Calculated properties

crystal & symmetry & case & functional & remark & result & experiment \\
\hline
germanium(II) oxide (GeO) & Pmn21 & - & LDA & - & harmonic average of the effective mass of holes over crystal directions 0.422 m₀ & - \\
silicon diselenide (SiSe2) & I-42d & lattice parameters set to GeSe2 values & PBE & - & average nearest-neighbor distance 2.328 angstrom; mean distance d_avg of the 4 nearest atoms from the Si site 2.328 angstrom & - \\
cesium cobalt trichloride (CsCoCl3) & R-3m & lattice parameters set to CsMnCl3 values & PBEsol & - & net magnetization 0.60 Bohr magnetons per atom & - \\
In2BAlN4 & Cm & - & SevenNet-l3i5 (machine-learned potential) & - & formation energy -0.27 eV atom⁻¹ & - \\
CdMnS2 & Cm & +2.4% uniaxial strain along [100] & PBEsol & - & longest Cd–neighbour distance in the first coordination sphere 2.545 angstrom; average transverse strain -0.904 % & - \\
InYO2Se & P2/m & pressure: 10 GPa & PBEsol & - & unit-cell parameter a 4.389 angstrom; b-axis lattice constant 3.360 angstrom; unit-cell edge length c 5.893 angstrom; ρ_calc 6.289 g/cm3; average nearest-neighbor distance 2.241 angstrom; mean distance d_avg of the 2 nearest atoms from the Y site 2.103 angstrom & - \\
rubidium platinum sulfide (Rb2PtS2) & Immm & biaxially strained by +1.5% in the (001) plane & HSE06@PBE & - & calculated lowest direct band-gap energy E_dir 2.793 eV & - \\
nickel germanide (NiGe) & P63/mmc & - & PBEsol & - & cell volume per atom 13.6 Å³ per atom & NiGe (Pnma): volume 13.40 Å³/atom (diffraction) \\
GeBiSbTe4 & P2 & biaxially strained by +2.4% in the (001) plane & PBE & - & E_strained − E_unstrained 4.352 meV atom⁻¹; average in-plane stress (σ_xx + σ_yy)/2 (tensile > 0) 0.866 GPa & - \\
Ge3C & P3m1 & - & PBEsol & without LO-TO splitting & highest Γ-point phonon frequency 659 1/cm & - \\
strontium germanate (SrGeO3) & R32 & pressure: 15 GPa & PBE & - & frequency of the lowest Γ-point optical mode (negative values denote imaginary frequencies) -51.21 1/cm & - \\
MgY2S4 & P-6m2 & - & MS2 & - & electron effective mass 0.75 m₀ & - \\
tetragonal perovskite VPbO3 & - & biaxially strained by +1.5% in the (001) plane & CHGNet 0.3.0 (machine-learned potential) & doubtful: it relaxed to a cell whose proportions differ from the given one's by over 8% & cell volume per atom 14.9 Å³ per atom & unstrained VPbO3 (P4mm): volume 13.49 Å³/atom (293 K, diffraction) \\
tantalum vanadium oxide (TaVO5) & P2/m & pressure: 10 GPa & PBEsol & - & harmonic average of the effective mass of holes over crystal directions 2.030 m₀ & - \\
ordered MgS0.5Te0.5 & P63mc & - & PBEsol+D3(BJ) & - & frequency of the lowest Γ-point optical mode (negative values denote imaginary frequencies) 36.95 1/cm & - \\
ordered Cd0.5Zn0.5Te & R3m & biaxially strained by -2.4% in the (0001) plane & bond-order (force field) & - & frequency of the lowest Γ-point optical mode (negative values denote imaginary frequencies) 60.98 1/cm & - \\
TiMo3N4 & P-6m2 & -0.8% uniaxial strain along [11-20] & MACE-MPA-0 (machine-learned potential) & - & E_strained − E_unstrained 0.944 meV atom⁻¹; uniaxial tensile stress (negative in compression) -3.819 GPa & - \\
ScBSe3 & I-4m2 & biaxially strained by +1.5% in the (001) plane & PET-MAD-S 1.6 (machine-learned potential) & - & cell volume per atom 21.1 Å³ per atom & - \\
vanadium hafnium niobium carbide (VHf2NbC4) & Pmmm & biaxially strained by -3% in the (001) plane & MACE-MPA-0 (machine-learned potential) & - & cell volume per atom 11.0 Å³ per atom & - \\
stannic oxide (SnO2) & - & 2D slab & HSE06@PBE & - & conduction band minimum below the vacuum level 5.31 eV & - \\
ordered Ca0.5Sr0.5O2 & I422 & - & PBEsol & - & cell volume per atom 12.4 Å³ per atom & - \\
lead zinc sulfide (PbZnS2) & P3m1 & - & HSE06@PBE & - & calculated E_gap 1.41 eV & - \\
indium gallium aluminum selenide (In2GaAlSe6) & R3 & - & PBEsol & - & cell volume per atom 23.0 Å³ per atom & - \\
ordered Si0.5Ge0.5 & Imm2 & - & revPBE & - & cell volume per atom 22.7 Å³ per atom & - \\
GdSmFe4Co13 intermetallic & R3m & - & PBE+U & - & unit-cell parameter a 8.364 angstrom; unit-cell edge length c 12.24 angstrom & - \\
Ni3Fe intermetallic & I4/mmm & ε_[110] = +0.75%, uniaxial & MACE-MPA-0 (machine-learned potential) & - & cell volume per atom 11.2 Å³ per atom & unstrained Ni3Fe (Pm-3m): volume 11.14 Å³/atom (diffraction) \\
Mo2SeS3 & - & sheet, -1.6% uniaxial strain along a shortest lattice vector & GFN1-xTB (tight binding) & - & harmonic average of the effective mass of holes over crystal directions 1.452 m₀; E_strained − E_unstrained 2.044 meV atom⁻¹; uniaxial membrane stress (negative in compression) -1.334 N/m & - \\
CuAlAsCl & R3m & +1.2% biaxial strain in the (0001) plane & PBEsol & - & ε_zz (z normal to the (0001) plane) -0.775 % & - \\
tungsten vanadium selenide (WVSe4) & P-6m2 & ε_[1-100] = -1.5%, uniaxial & PBE+D3(BJ) & - & cell volume per atom 19.4 Å³ per atom & - \\
TaV5C4Si2 & P-3m1 & - & LDA & - & formation energy -0.59 eV atom⁻¹ & - \\
sodium chromium selenide (NaCrSe2) & R-3m & ε_[1-100] = +1.5%, uniaxial & WC & - & maximum local spin moment 2.871 μ_B & unstrained NaCrSe2 (R-3m): ordered moment 2.3 μB (for Cr, neutron diffraction) \\
BaSrHfTiO6 & F-43m & -2.25% biaxial strain in the (001) plane, other dimensions held & GW (G₀W₀@PBE) & - & calculated lowest direct band-gap energy E_dir 4.166 eV & - \\